DFT results

Task: estimate the HSE06 result for monoclinic IrRuLi4O6 (space group C2, monoclinic) (biaxial ε∥ = +2.4%, (010) plane).
Answer: calculated band gap 0.90 eV

Q: What does PBE+D3(BJ) give for monoclinic ordered SnS0.75Se0.5Te0.75 (space group Pm, monoclinic) (-3.6% strain along the [010] axis, no transverse cell relaxation)?
A: The calculated band gap is 0.00 eV.

Q: What does r2SCAN give for trigonal Te (space group P3121)?
A: The calculated band gap is 0.51 eV.
Measurements on Te (P3121) find a band gap of 0.33 eV (298 K).

Task: estimate the TPSS result for Ruddlesden-Popper Sr2ZrO4 (space group I4/mmm).
Answer: calculated band gap 3.40 eV

Task: estimate the HSE06@PBE result for monoclinic SnSi2O6 (space group C2, monoclinic) ([001] axis strained uniaxially by -1%).
Answer: calculated band gap 5.22 eV

Q: What does PBEsol give for monoclinic ordered Sn0.5Si0.5O2 (space group Cc, monoclinic)?
A: The calculated band gap is 3.00 eV.

Task: estimate the LDA result for SnGeS4 (space group P3m1).
Answer: calculated band gap 0.31 eV

Q: What does LDA give for hexagonal ReMo2NbS8 (space group P-6m2, hexagonal) (biaxial ε∥ = -2.25%, (0001) plane)?
A: The calculated band gap is 0.00 eV.

Q: What does GW (G₀W₀@PBE) give for trigonal ordered Hf0.5Zr0.5S0.5Se1.5 (space group P3m1, trigonal) (biaxial ε∥ = +1.5%, (0001) plane)?
A: The calculated band gap is 1.01 eV.

Q: What does PBEsol give for cubic VSe (space group Fm-3m, cubic) (NaCl-type starting structure) (remark: not the ground state)?
A: The calculated band gap is 0.00 eV.

Q: What does PBE give for orthorhombic NbScN2O (space group Cmmm, orthorhombic)?
A: The calculated band gap is 1.19 eV.

Q: What does PBE0 give for triclinic ordered Mg0.75Zn0.25SiAs2 (space group P1, triclinic)?
A: The calculated band gap is 2.58 eV.

Q: What does PBE give for NaCl-type SrO (under an applied pressure of 5 GPa)?
A: The calculated band gap is 3.27 eV.
In experiments on SrO (Fm-3m) at ambient pressure, the band gap is 5.8 eV.

Q: What does HSE06@PBE give for monoclinic ordered Sn0.25Ge0.25Si0.5O2 (space group C2, monoclinic)?
A: The calculated band gap is 5.15 eV.

Q: What does PBE give for orthorhombic ordered Mg0.25Zn0.75O (space group Pmm2, orthorhombic) ([100] axis strained uniaxially by +1.6%)?
A: The calculated band gap is 1.21 eV.
In the lab, Mg0.25Zn0.75O (alloy, P63mc) shows a band gap of 3.83 eV (film, optical absorption).

Task: estimate the LDA result for argutite (GeO2) (under an applied pressure of 12 GPa).
Answer: calculated band gap 2.14 eV
Experiment gives GeO2 (rutile, P42/mnm) at ambient pressure a band gap of 4.68 eV.